Calculations on SrPd₂SiAs (#107) with DFT (PBEsol) yield an incompressibility of 103 GPa.
As measured, MgSe (Fm-3m) has a bulk modulus of 62.8 GPa (powder, energy-dispersive X-ray diffraction under pressure). Calculations on zincblende magnesium selenide (#216) with DFT-LDA yield an incompressibility of 51 GPa.
Measurements on CdSe (P63mc) find a bulk modulus of 53.7 GPa (wurtzite). Calculations on wurtzite cadmium selenide with DFT (PBEsol) yield an incompressibility of 52 GPa.
With DFT (PBEsol), we obtain for Ca₂AuP (#225) an incompressibility of 61 GPa.
Calculations on Sr2MgO2ClBr (I4mm) with DFT (PBEsol) yield an incompressibility of 49 GPa.
With PET-OMAD-S+D3(BJ) (machine-learned potential), we obtain for Cu2Al2SSe3 (C2) an incompressibility of 81 GPa.
With PET-OMat-S+D3(BJ) (machine-learned potential), we obtain for In2Ga2Te3Se3 (Cm) an incompressibility of 31 GPa.
With DFT (PBEsol), we obtain for VPd₆In (#123) an incompressibility of 194 GPa.
With PET-MAD-S 1.6 (machine-learned potential), we obtain for K₃Lu₃Se₂S₄ (#12) an incompressibility of 44 GPa.
With SevenNet-0 (machine-learned potential), we obtain for RbYSeTe (R3m) an incompressibility of 30 GPa.
With DFT (PBEsol), we obtain for LaYOs₄ (#216) an incompressibility of 212 GPa.
Calculations on Nb₃Ru (#223) with DFT (PBEsol) yield an incompressibility of 226 GPa.
Calculations on BaInPdCd (#160) with MACE-MPA-0 (machine-learned potential) yield an incompressibility of 33 GPa.
Calculations on Li₂MgSiSe₃S (#1) with PET-OMAD-S (machine-learned potential) yield an incompressibility of 36 GPa.
With HSE06 hybrid DFT, we obtain for V₃AlC₂ (#194) an incompressibility of 223 GPa.
Calculations on TaPdCu (#187) with EAM (force field) yield an incompressibility of 158 GPa.